V3Al in P4/mmm, Ta substituting for V (9-fold site), 4.17% Ta by optB88-vdW -> near-Fermi-level density of states (DOS, window half-width ≈ 0.4 eV) 0.893 states/eV per atom
hafnium zirconium titanium germanide (Hf₃ZrTi₄Ge₄) in Amm2 by PET-OMat-S (machine-learned potential) -> isotropic aggregate V_S 2.797 km s⁻¹, θ_D from elastic constants 355.0 K
In4GaAl3N8 in Cm, neutral Ga-on-Al antisite (site 1 of 3), 32-atom cell, from the pure elements by rVV10 (remark: doubtful: it includes the strain energy of another functional's geometry) -> formation energy E_f 2.07 eV
Mg-Hf-Zn compound MgHfZn, film with its surfaces parallel to the (100) planes, approximately 8 Å thick, with In on the outermost Mg sites by v2-sregTM -> electron work function 4.13 eV
hafnium niobium vanadium nitride (HfNb₂VN₄) in P3m1 by GGA-PBEsol -> formation energy per atom -1.36 eV per atom
Cd₇HgSe₇Te in Cm, neutral cadmium vacancy (VCd) (site 1 of 7), 32-atom supercell, elemental reference states by r²SCAN -> formation energy E_f 3.30 eV
Sc₅As₄S in I4/m by mBEEF -> near-Fermi-level density of states (DOS, window half-width ≈ 0.4 eV) 0.236 states/eV per atom
La-Fe-Ag compound La₅FeAg₂ in Pbam by HSE -> near-Fermi-level density of states (DOS, window half-width ≈ 0.4 eV) 0.906 states/eV per atom
sodium thallium iodide (Na₄TlI₅) in Immm, (010)-oriented surface, 13.2-Å-thick slab by PBEsol+D3 -> electron affinity 2.03 eV
Sc-Au-Ga compound ScAuGa in P-6m2, neutral scandium vacancy (VSc) (site 1 of 2), 36-atom supercell by mBEEF (remark: doubtful) -> near-Fermi-level density of states (DOS, window half-width ≈ 0.4 eV) 0.441 states/eV per atom
PbSbO2I in Cmcm by HISS -> calculated E_g^dir 3.033 eV; vs expt.: PbSbO2I (alloy, I4/mmm): band gap 2.48 eV (UV/Vis diffuse reflectance)
alpha-Ti₃C₂Si by DFT-LDA -> near-Fermi-level density of states (DOS, window half-width ≈ 0.4 eV) 0.317 states/eV per atom
Y-Ni-In-Ga compound Y₃NiIn₂Ga₃ in P-62m, (10-10)-oriented surface, 6.1-Å-thick slab by HSE -> calculated band gap 0.00 eV
Ti5TaIn4 in P4/mmm, (101) surface, 11.7 Å film by GGA-PBEsol -> near-Fermi-level density of states (DOS, window half-width ≈ 0.2 eV) 1.120 states/eV per atom
InGaF6 in R-3, (11-20) surface, 5.2 Å film by GAM -> ionization potential (IP) 9.68 eV
niobium monoxide (NbO), film with its surfaces parallel to the (110) planes, approximately 10 Å thick, with Ta on the outermost Nb sites by r²SCAN+rVV10 -> calculated band gap 0.00 eV
magnesium hafnium indium carbide (MgHf₄InC₂) in P-6m2, tin substitutional on indium (SnIn), substitution level 1/4 by HSE -> near-Fermi-level density of states (DOS, window half-width ≈ 0.4 eV) 0.330 states/eV per atom
molybdenum mononitride (MoN) in P6₃/mmc, gold substitutional on molybdenum (AuMo) (site 2 of 2), substitution level 1/16 by r²SCAN -> near-Fermi-level density of states (DOS, window half-width ≈ 0.4 eV) 0.416 states/eV per atom
WRu3 in I4/mmm, (100) surface, 9.5 Å film by HSE -> electron work function 4.69 eV
Mg-Ti-Rh compound Mg₃TiRh₄ in P4/mmm, platinum substitutional on rhodium (PtRh), substitution level 1/16 by PET-OMat-S (machine-learned potential) -> substitution energy -0.72 eV
beta-gallium(II) sulfide, ruthenium substitutional on gallium (RuGa), substitution level 1/16 by rev-vdW-DF2 (remark: doubtful) -> total spin magnetic moment of the cell 0.034 Bohr magnetons, maximum local spin moment 0.034 Bohr magnetons
Ti-W-Al compound Ti₃W₃Al₂ in R32 by r²SCAN -> V/N 15.8 Å^3/atom
V4C2PS in P-6m2, B substituting for C, 1 in 8 by optB88-vdW (remark: doubtful: it includes the strain energy of another functional's geometry) -> substitution energy 0.14 eV
Ba-Pd-Cu compound Ba₈Pd₃Cu in R-3m, lithium substitutional on palladium (LiPd), substitution level 1/6 by r²SCAN -> unit cell dimension a 9.380 Å, c-axis length 22.61 Å, ⟨d_NN⟩ (dopant site, 6-fold coordination) 3.430 Å, relative change in volume per atom 1.990 %